Calculations on NaYS2 (R-3m) with HSE06@PBE yield a theoretical lowest direct bandgap of 4.235 eV. Calculations on CsI (Fm-3m) with PBEsol (remark: without LO-TO splitting) yield an ω_max(Γ) of 62 1/cm. Measurements on CsI (Pm-3m) find a highest zone-centre phonon of 63.71 cm⁻¹ (measured phonon dispersion). Calculations on HgZnAs (F-43m) with r2SCAN yield a DOS near EF (about ±0.2 eV) of 0.544 states/eV per atom and a mean magnitude of the group velocity on the Fermi surface of 7.388 10⁵ m/s. With optB88-vdW, we obtain for alpha-Ta (biaxially strained by +2% in the (001) plane) a DOS near EF (about ±0.2 eV) of 1.409 states/eV per atom, a mean magnitude of the group velocity on the Fermi surface of 5.702 10⁵ m/s, a directionally averaged bare plasma frequency of 8.782 eV, a basal-plane Drude plasma energy ħω_p of 8.613 eV, a c-axis Drude plasma frequency of 9.110 eV and a direction-averaged ρλ of 4.242 10⁻¹⁶ Ω m². Measurements on unstrained Ta (Im-3m) find a plasma energy of 6.2 eV and a plasma energy of 7.2 eV (295 K, Drude fit).